Computed values

We ran r²SCAN on La2Mn2O5 (space group Pbam) (+1.5% shear, axes [001] and [010]) and found that its magnetic moment is 0.89 Bohr magnetons per atom. When CoPt4 (space group R-3m) (120° spiral magnetic order) is calculated with SOGGA, the magnetic moment is 0.01 Bohr magnetons per atom. We ran GGA-PBEsol on FeCoPdMn (space group I-4m2) and found that its magnetic moment is 0.15 Bohr magnetons per atom. We ran LDA on Mn2AuSnS4 (space group I-42m) and found that its magnetic moment is 0.00 Bohr magnetons per atom. When Tl2MnGeTe4 (space group I-42m) is calculated with HSE, the magnetic moment is 0.00 Bohr magnetons per atom. When Ca2OsBiO6 (space group R-3) is calculated with LDA, the magnetic moment is 0.28 Bohr magnetons per atom. We ran SCAN+rVV10 on Eu3HgSTe3 (space group R3m) and found that its magnetic moment is 2.62 Bohr magnetons per atom. When ErSeBr (space group Pmmn) is calculated with r²SCAN+D3(BJ) (remark: not the ground state), the magnetic moment is 1.00 Bohr magnetons per atom. We ran r²SCAN on MnPd4Cu3Ni (space group Fmm2) (pressure: 4 GPa) and found that its magnetic moment is 0.60 Bohr magnetons per atom. We ran SOGGA on Heusler Co2MnGa (remark: doubtful: the result may owe much to the strain of another method's geometry) and found that its magnetic moment is 1.02 Bohr magnetons per atom. In the lab, it shows a saturation moment per atom of 1.012 μB (L21 full Heusler (Cu2MnAl type), magnetometry). We ran AM05 on Fe4Cd3Ge (space group P4/mmm) (lattice parameters set to Fe4Al3Ge values) and found that its magnetic moment is 0.62 Bohr magnetons per atom. We ran rev-vdW-DF2 on Ti2VSnSe8 (space group P3m1) (lattice parameters set to W2VSnSe8 values) and found that its magnetic moment is 0.08 Bohr magnetons per atom. When Rh2Pd7 (space group Fmmm) is calculated with OFR2 (remark: doubtful), the magnetic moment is 0.43 Bohr magnetons per atom. When V4IrNi3 (space group R-3m) (pressure: 6 GPa) is calculated with GGA-PBEsol, the magnetic moment is 0.13 Bohr magnetons per atom. When YFe4Cu3O12 (space group Im-3) (FM configuration) is calculated with HSE03, the magnetic moment is 0.20 Bohr magnetons per atom. When MnAl (space group P4/mmm) (uniaxially strained by -1.5% along [110]) is calculated with WC, the magnetic moment is 1.12 Bohr magnetons per atom. We ran GGA-PBEsol on CsReCl6 (space group R-3m) (at 3 GPa) and found that its magnetic moment is 0.25 Bohr magnetons per atom. When TaCo5Zn4 (space group P4/mmm) is calculated with PBEsol+SOC, the magnetic moment is 0.26 Bohr magnetons per atom. When CoAl2SeO8 (space group Cmmm) is calculated with r²SCAN, the magnetic moment is 0.08 Bohr magnetons per atom. When L12 Fe3Ge (+3% (001) biaxial strain, out-of-plane dimension fixed) is calculated with r²SCAN, the magnetic moment is 1.99 Bohr magnetons per atom. Experiment gives unstrained Fe3Ge (cubic, Pm-3m) a saturation moment per atom of 1.65 μB. When CrMoPt2Ni12 (space group Cmmm) (+4.5% shear, axes [001] and [010]) is calculated with optB88-vdW, the magnetic moment is 0.07 Bohr magnetons per atom. We ran r²SCAN+rVV10 on RhMnNi2Se8 (space group C2/m) (pressure: 1 GPa) (remark: not the ground state) and found that its magnetic moment is 0.24 Bohr magnetons per atom. When Na3CrI6 (space group P-31c) is calculated with PBE0, the magnetic moment is 0.30 Bohr magnetons per atom. When CoCu2Pt2Pd4 (space group Imm2) is calculated with LDA, the magnetic moment is 0.33 Bohr magnetons per atom. When Mn4P2O9 (space group Pnma) is calculated with vdW-DF, the magnetic moment is 1.33 Bohr magnetons per atom. When HfVO4 (space group C2/m) is calculated with r²SCAN, the magnetic moment is 0.17 Bohr magnetons per atom. When FeCu2 (space group Fmmm) ((001) biaxial strain, ε = +0.75%) is calculated with r²SCAN (remark: not the ground state), the magnetic moment is 0.00 Bohr magnetons per atom. When Mn3FePd4 (space group P2/m) ((001) biaxial strain, ε = -1%) is calculated with r²SCAN, the magnetic moment is 2.11 Bohr magnetons per atom. We ran r²SCAN on La2CrIr3P4 (space group P-4m2) and found that its magnetic moment is 0.29 Bohr magnetons per atom. When Ir2Co2NiAl5 (space group C2/m) is calculated with GGA-PBEsol, the magnetic moment is 0.09 Bohr magnetons per atom. We ran GGA-PBEsol on NiSb2O6 (space group Cmmm) and found that its magnetic moment is 0.23 Bohr magnetons per atom. We ran mBJ on La2FeAlO6 (space group C2/m) ((001) biaxial strain, ε = +3%) and found that its magnetic moment is 0.50 Bohr magnetons per atom.